Simulation summary

Calculations on TiSnSe4 (space group P3m1) (+0.75% uniaxial strain along [0001]) with PBE+D3(BJ) (remark: without LO-TO splitting) yield a highest zone-center phonon frequency of 271 cm⁻¹.
Calculations on hexagonal cadmium(II) sulfide with PBE+D3(BJ) (remark: without LO-TO splitting) yield a highest zone-center phonon frequency of 296 cm⁻¹. In the lab, CdS (F-43m) shows a highest zone-centre phonon of 246 cm⁻¹ (film, 4.1 nm, 100 K, in situ resonant Raman).
Calculations on ScInAl2N4 (space group P2/m) with PET-OMat-S (machine-learned potential) (remark: without LO-TO splitting) yield a highest zone-center phonon frequency of 638 cm⁻¹.
With PBEsol, we obtain for an atomically thin sheet of FeSe (ferrous selenide) (remark: doubtful; without LO-TO splitting) a highest zone-center phonon frequency of 347 cm⁻¹.
Calculations on Co3Fe intermetallic (space group Pm-3m) with MACE-MPA-0 (machine-learned potential) (remark: without LO-TO splitting) yield a highest zone-center phonon frequency of 216 cm⁻¹.
Calculations on 3R-MoSSe (space group R3m) with PBE+D3(BJ) (remark: without LO-TO splitting) yield a highest zone-center phonon frequency of 434 cm⁻¹. Experimentally, MoSSe (Janus 2H-type monolayer, P3m1) has a highest zone-centre phonon of 444 cm⁻¹ (monolayer, 10 K, Raman).
Calculations on K4ZnBiAs (space group R3m) (-1% biaxial strain in the (10-10) plane) with PBE (remark: without LO-TO splitting) yield a highest zone-center phonon frequency of 291 cm⁻¹.
Calculations on CaZn3S4 (calcium zinc sulfide) (space group Amm2) with MACE-MPA-0 (machine-learned potential) (remark: without LO-TO splitting) yield a highest zone-center phonon frequency of 332 cm⁻¹.
Calculations on Al3As2Sb (space group Imm2) (+2% uniaxial strain along [010]) with PBEsol (remark: without LO-TO splitting) yield a highest zone-center phonon frequency of 344 cm⁻¹.
With PBEsol, we obtain for LuAuSn intermetallic (space group F-43m) (under 2 GPa pressure) (remark: without LO-TO splitting) a highest zone-center phonon frequency of 158 cm⁻¹.
Calculations on B2 AuZn (space group Pm-3m) with r2SCAN (remark: without LO-TO splitting) yield a highest zone-center phonon frequency of 136 cm⁻¹.
With r2SCAN, we obtain for CsBe2BO3F2 (space group R32) (remark: without LO-TO splitting) a highest zone-center phonon frequency of 1298 cm⁻¹.
With PET-MAD-S 1.6+D3(BJ) (machine-learned potential), we obtain for InS (indium monosulfide) (space group P-6m2) ((0001) plane strained biaxially by -1.5%) (remark: without LO-TO splitting) a highest zone-center phonon frequency of 314 cm⁻¹. In the lab, unstrained InS (Pnnm) shows a highest zone-centre phonon of 317.6 cm⁻¹ (single crystal, 300 K, Raman scattering).
Calculations on Li3As (lithium arsenide) (space group P6_3/mmc) (with the lattice vectors of Li3Sb) with PBEsol (remark: without LO-TO splitting) yield a highest zone-center phonon frequency of 382 cm⁻¹.
With SevenNet-0 (machine-learned potential), we obtain for C40 CrSi2 (space group P6222) (+3% uniaxial strain along [0001], other dimensions held) (remark: without LO-TO splitting) a highest zone-center phonon frequency of 321 cm⁻¹. In experiments on CrSi2 (P6222), the highest zone-centre phonon is 456 cm⁻¹ (the highest Raman-active mode, at 295 K, by Raman spectroscopy, on a single crystal).
Calculations on PbGeSi14 (space group P-42m) with PET-OMAD-S (machine-learned potential) (remark: without LO-TO splitting) yield a highest zone-center phonon frequency of 486 cm⁻¹.
With CHGNet 0.3.0 (machine-learned potential), we obtain for NiGa2SnO6 (nickel gallium tin oxide) (space group P-6m2) (remark: without LO-TO splitting) a highest zone-center phonon frequency of 699 cm⁻¹.
With r2SCAN, we obtain for rock-salt indium(III) nitride (space group Fm-3m) (remark: without LO-TO splitting) a highest zone-center phonon frequency of 284 cm⁻¹. In experiments on InN (F-43m), the highest zone-centre phonon is 457 cm⁻¹ (film, Raman scattering).
With MEAM (force field), we obtain for Mn3Fe5 (space group Im-3m) (remark: without LO-TO splitting) a highest zone-center phonon frequency of 269 cm⁻¹.
Calculations on rock-salt CsF (space group Fm-3m) (+3% biaxial strain in the (001) plane) with PBE (remark: without LO-TO splitting) yield a highest zone-center phonon frequency of 122 cm⁻¹. In experiments on CsF (Fm-3m), the highest zone-centre phonon is 127 cm⁻¹ (film, far-infrared transmission).
Calculations on MgBi intermetallic (space group P-6m2) ((0001) plane strained biaxially by -1%) with PET-OMAD-S (machine-learned potential) (remark: without LO-TO splitting) yield a highest zone-center phonon frequency of 207 cm⁻¹.
Calculations on Ga8Se7S (space group P3m1) with SevenNet-0+D3(BJ) (machine-learned potential) (remark: without LO-TO splitting) yield a highest zone-center phonon frequency of 289 cm⁻¹.
Calculations on NbW6MoPt4 intermetallic (space group Pm) with SevenNet-l3i5 (machine-learned potential) (remark: without LO-TO splitting) yield a highest zone-center phonon frequency of 187 cm⁻¹.
With Stillinger-Weber (force field), we obtain for hexagonal cadmium selenide (ε = +3% along [0001], all other strain components zero) (remark: without LO-TO splitting) a highest zone-center phonon frequency of 253 cm⁻¹.
Calculations on B2 AuMg (ε = +3.6% along [001], all other strain components zero) with PET-OMat-S (machine-learned potential) (remark: without LO-TO splitting) yield a highest zone-center phonon frequency of 174 cm⁻¹.
Calculations on InAlPSb (space group P-4m2) with PBEsol (remark: without LO-TO splitting) yield a highest zone-center phonon frequency of 371 cm⁻¹.
Calculations on ordered TiSi0.5Ge0.5 (space group C2/m) ((001) plane strained biaxially by +2%) with PET-MAD-S 1.6 (machine-learned potential) (remark: without LO-TO splitting) yield a highest zone-center phonon frequency of 330 cm⁻¹.
With PBEsol, we obtain for a sheet of HfSe2 (+0.8% biaxial strain in its plane) (remark: without LO-TO splitting) a highest zone-center phonon frequency of 223 cm⁻¹.
With PET-OMat-S (machine-learned potential), we obtain for Co4NiRuCu2 intermetallic (space group P2/m) (remark: without LO-TO splitting) a highest zone-center phonon frequency of 299 cm⁻¹.
With MACE-MPA-0 (machine-learned potential), we obtain for In5P3Sb2 (space group Cm) (remark: without LO-TO splitting) a highest zone-center phonon frequency of 309 cm⁻¹.
Calculations on ScZnAlO4 (scandium zinc aluminum oxide) (space group R3m) with PBEsol (remark: without LO-TO splitting) yield a highest zone-center phonon frequency of 772 cm⁻¹.
With PBEsol, we obtain for alpha-Si3N4 (space group P31c) (remark: without LO-TO splitting) a highest zone-center phonon frequency of 1014 cm⁻¹. In the lab, it shows a highest zone-centre phonon of 1034 cm⁻¹ (powder, Raman spectroscopy at room temperature).